DFT results

We ran r2SCAN0 on Na2H4NiSe2O10 (space group P-1) (-1% biaxial strain in the (100) plane) and found that its largest on-site spin moment is 1.794 μ_B.
When WS3 (space group Imma) (-1% biaxial strain in the (010) plane) is calculated with DFT-PBEsol, the a-axis lattice constant is 6.644 Å, the unit cell dimension b is 8.198 Å, the c-axis length is 5.446 Å, the density is 6.269 g/cm^3, the nearest-neighbor distance averaged over all atoms is 2.298 Å and the shortest W–neighbor distance in the first coordination shell is 2.338 Å.
When Li2NaAs (space group Fm-3m) is calculated with DFT-PBE, the electron effective mass is 0.29 m0.
We ran DFT-PBE on Ca2ZrHfO6 (space group Fm-3m, #225) and found that its electron effective mass is 0.51 m0.
When Ba2LaSbO6 (space group R-3, #148) is calculated with DFT-PBEsol, the volume per atom is 15.9 Å^3/atom.
We ran DFT-PBE on GaTa (space group Cmmm) (-3% uniaxial strain along [010]) (remark: doubtful) and found that its E_strained − E_unstrained is 6.078 meV per atom.
We ran Stillinger-Weber (force field) on Hg3ZnSe2TeS (space group Pm, #6) ((001) biaxial strain, ε = -2%) and found that its E_strained − E_unstrained is 6.594 meV per atom and its average in-plane stress (tensile positive) is -1.992 GPa.
We ran SevenNet-l3i5 (machine-learned potential) on a 2D sheet of titanium tribromide (TiBr3) and found that its ΔEf is -1.33 eV/atom.
We ran DFT-PBEsol on Cd3ZnS4 (space group P-43m) (+1% biaxial strain in the (001) plane) (remark: doubtful) and found that its static dielectric constant is 9.8.
We ran PBE+D3(BJ) on SnGeS4 (space group P2/m) (+4.5% shear strain between [010] and [001]) (remark: doubtful) and found that its hole effective mass mh* harmonically averaged over directions is 1.132 m0.
We ran DFT-PBE on Au (space group Fm-3m) and found that its electronic density of states near the Fermi level (within about 0.2 eV) is 0.290 states/eV per atom, its mean Fermi velocity ⟨vF⟩ is 13.37 10⁵ m/s, its G_VRH is 19.78 GPa, its modulus of elasticity (Hill average) is 56.63 GPa, its VRH Poisson's ratio is 0.432 and its polycrystalline longitudinal sound velocity is 3.028 km/s. Experimentally, it has a shear modulus of 27 GPa (approximate value), a Young's modulus of 81 GPa (hard), a Poisson's ratio of 0.42 (hard drawn) and a longitudinal speed of sound of 3.24 km/s (polycrystal, 295 K).
When CdZnAsI (space group R3m, #160) ((0001) biaxial strain, ε = -3%) is calculated with DFT-PBEsol, the volume per atom is 29.1 Å^3/atom.
We ran PET-OMat-S (machine-learned potential) on NiAg3In8 (space group C2, #5) and found that its G_VRH is 8.49 GPa and its modulus of elasticity (Hill average) is 24.18 GPa.
When In7GaTe4Se4 (space group Pm, #6) (-1% [100] uniaxial strain) is calculated with rev-vdW-DF2, the volume per atom is 32.3 Å^3/atom.
We ran DFT-PBEsol on Na2Cd3Se4 (space group P-43m, #215) and found that its hole effective mass mh* harmonically averaged over directions is 0.289 m0, its G_VRH is 11.44 GPa, its modulus of elasticity (Hill average) is 31.07 GPa, its elastic stiffness coefficient c11 is 51.99 GPa and its elastic stiffness coefficient c12 is 28.65 GPa.
We ran DFT-PBEsol on SiSn (space group Pmma, #51) and found that its volume per atom is 26.7 Å^3/atom.
We ran HSE06+D3(BJ)-ATM on orthorhombic tridymite (silica) (space group C2221, #20) (+3% [010] uniaxial strain) and found that its calculated minimum direct band gap is 7.316 eV. Measurements on unstrained SiO2 (P42/mnm) find an optical gap of 8.75 eV (single crystal, 290 K, optical absorption threshold).
We ran AM05 on BiScO3 (space group Pm-3m) and found that its calculated minimum direct band gap is 0.986 eV.
We ran optB88-vdW on Cd6SSe5 (space group Cm) and found that its volume per atom is 29.3 Å^3/atom.
We ran BLYP on Fe9Pt2Pd (space group P4/mmm, #123) ((100) biaxial strain, ε = +4.5%) and found that its net magnetic moment μ is 2.18 μ_B/atom.
We ran PET-OMAD-S+D3(BJ) (machine-learned potential) on CdZnTe2 (space group R3m, #160) and found that its volume per atom is 29.9 Å^3/atom.
When Mg2PBr (space group R3m) is calculated with DFT (LDA), the B0 is 33 GPa.
When In8TeSSe6 (space group R3m, #160) ((0001) biaxial strain, ε = -3%) is calculated with PBE+D3(BJ) (remark: without LO-TO splitting), the highest optical phonon frequency at Γ is 276 cm^-1.
We ran r2SCAN+SOC on ZrSiGe2 (space group Amm2, #38) and found that its electronic density of states near the Fermi level (within about 0.2 eV) is 0.422 states/eV per atom and its mean Fermi velocity ⟨vF⟩ is 4.711 10⁵ m/s.